Computed values

At the HSE06@PBE level, rhombohedral AgAsBiCl (R3m) shows a theoretical minimum direct band gap of 1.472 eV. According to HSE06@PBE, the (1 1 0) surface of zinc blende GeSi (F-43m) (15.7 Å film with H-terminated surfaces) has a theoretical minimum direct band gap of 1.448 eV. According to HSE06@PBE, tetragonal Cd2S2SeZn (I-4m2) has a theoretical minimum direct band gap of 1.977 eV. According to GGA-PBEsol, the (11-20) surface of rhombohedral GaInO4Zn (R3m) (6.6 Å thin film) has a theoretical minimum direct band gap of 1.770 eV. Experimentally, bulk GaInO4Zn (R-3m) has a band gap of 3.5 eV (single crystal). At the PBE0@PBE level, the (11-20) surface of NaSbTe2 (R-3m) (8.7 Å film) shows a theoretical minimum direct band gap of 2.216 eV. In experiments on bulk NaSbTe2 (alloy, Fm-3m), the band gap is 0.47 eV. At the HSE level, the (11-20) surface of trigonal GeMgN2 (P3m1) (4.9 Å thin film) shows a theoretical minimum direct band gap of 1.925 eV. As measured, GeMgN2 (Pna21) has a band gap of 4.28 eV (film, optical transmittance). At the optB88-vdW level, a freestanding sheet of orthorhombic I2LaO2Y (Imma) (layer count 1) shows a theoretical minimum direct band gap of 3.717 eV. According to PBE0@PBE, the (0 1 0) surface of monoclinic Al3GaP4 (Cm) (5.8 Å thin film) has a theoretical minimum direct band gap of 2.651 eV. According to r²SCAN+D3(BJ), the (10-10) surface of trigonal GaIn5N6 (P31m) (5.2 Å thin film) has a theoretical minimum direct band gap of 0.478 eV. According to MS2, r-BN (R3m) has a theoretical minimum direct band gap of 5.180 eV. Experiment gives BN (hexagonal (layered), P63/mmc) a smallest direct gap of 6.42 eV (film, 300 K, photocurrent excitation spectroscopy). At the PBEsol+D3 level, a freestanding sheet of trigonal In2SSe (P-3m1) (2-layer slab) shows a theoretical minimum direct band gap of 1.162 eV. At the r²SCAN+D3(BJ)-ATM level, a sheet of Bi3Sb3Se4Te5 (Cm) (1 layer) shows a theoretical minimum direct band gap of 1.189 eV. At the PBE+D3(BJ) level, a sheet of PtS2 (P-3m1) (3 layers) shows a theoretical minimum direct band gap of 1.101 eV. At the PBE+D3(BJ) level, the (11-20) surface of Be2Cd2HgTe5 (R3m) (8.6 Å film) shows a theoretical minimum direct band gap of 1.816 eV. At the HSE06@PBE level, a freestanding sheet of monoclinic As2S3 (P21/c) (2-layer slab) shows a theoretical minimum direct band gap of 2.792 eV. In the lab, bulk As2S3 (phase not stated) shows a smallest direct gap of 2.9 eV (single crystal, optical absorption and reflectivity). At the LAK level, rhombohedral Al3As2In2P3 (R3m) shows a theoretical minimum direct band gap of 2.504 eV.